Calculated properties

| compound | symmetry | case | observed | functional | calculated band gap [eV] |
|---|---|---|---|---|---|
| tetragonal ordered Ga0.6Al0.4Sb | #119 | - | Ga0.6Al0.4Sb (alloy, F-43m): band gap = 1.16 eV (300 K, cast ingot, p-type 8.6e17 to 2.8e18 cm-3, optical) | HSE06 | 1.12 |
| rhombohedral BaLa2Pt3Sn3 | #155 | - | - | PBEsol | 0.00 |
| TaNi5 | F-43m | - | - | PBEsol+DMFT | 0.00 |
| rutile GeO2 | #136 | +1.6% strain applied along the [110] axis | unstrained GeO2 (rutile, P42/mnm): band gap = 4.68 eV (10 K, optical absorption) | revM11 | 9.56 |
| orthorhombic Cs2Sn2Br5Cl | #26 | - | - | rev-vdW-DF2 | 2.47 |
| SiGe4C | P3m1 | +1.5% uniaxial strain along [1-100] | - | PBEsol | 0.00 |
| tetragonal Cu2Bi2O2SSe | #99 | -2.4% strain applied along the [001] axis | unstrained BiCuOS0.5Se0.5 (alloy, P4/nmm): band gap = 0.89 eV (infrared diffuse reflectance) | DSH | 1.34 |
| NaLiAu2F8 | C2/m | - | - | evGW@r²SCAN | 8.01 |
| Ba2MgBi2 | Cmc21 | - | - | RS-DDH | 0.89 |
| orthorhombic Zn3STe2 | #44 | - | - | evGW0@r²SCAN | 2.44 |
| orthorhombic Sc5AlN6 | #47 | - | - | DD-RSH-CAM | 1.36 |
| trigonal SrCd2H6 | #162 | - | - | HSE06 | 2.40 |